At the DFT (r2SCAN) level, Zr3O3N2 (Cmcm) shows a net magnetization of 0.0 μB per atom. At the r2SCAN+rVV10 level, monoclinic GeIr2Te3 (P21) shows an E_f of -0.4 eV atom⁻¹. At the DFT (r2SCAN) level, monoclinic BrI3Pd2 (P21) shows a calculated bandgap energy of 0.8 eV. At the r2SCAN, for the best-conducting or the mean polarisation level, orthorhombic Co2FeSi6 (Cmcm) (remark: above a zero of ε1 at 1.85 eV that is too damped to count) shows a ħω_p of the lowest plasmon (most conductive polarisation or polarisation average) of 21.21 eV. According to r2SCAN+rVV10, rhombohedral Ge8S3Tl4 (R-3m) has a shear modulus of 24 GPa and a Young's modulus of 60 GPa. According to HSE06, with r2SCAN's spin-orbit correction, monoclinic O4SnZr (P2/c) (wavelength: 193, thickness: 1200, diameter: 40, bias: 3, gap: HSE06, bands: semilocal) has a calculated absorber energy bandgap (Eg) in the photodiode of 4.13 eV. According to r2SCAN+rVV10, calcite-type scandium borate has a volume per atom of 10 Å³/atom. As measured, it has a volume of 9.93 Å³/atom (diffraction). According to r2SCAN+rVV10, the (11-20) surface of Sc2Zr3Te6 (P-31m) has an E_surf of 0.8 J/m^2. At the DD-r2SCANH with spin-orbit coupling level, cubic O6ScY3 (Ia-3) shows a bandgap difference (lowest direct − fundamental, DD-r2SCANH) of 0.00 eV. At the DFT (r2SCAN) level, a (1 1 1)-oriented surface of tetragonal AlAuMg (P4/nmm) shows a work function φ of 4.2 eV. At the PBEsol, with HSE06's band energies level, tetragonal AlCuMg2Se4 (I-42m) shows an electron weighted mobility μw (mobility × DOS mass^(3/2)) of 43 cm²/(V s) and a μe along c of 550 cm²/(V s). At the hybrid DFT (HSE06) level, zincblende magnesium selenide (F-43m) (temperature: 300) shows a HSE06 κph(300 K) along the crystallographic c axis from the Peierls–Boltzmann equation of 25.59 W/(m·K).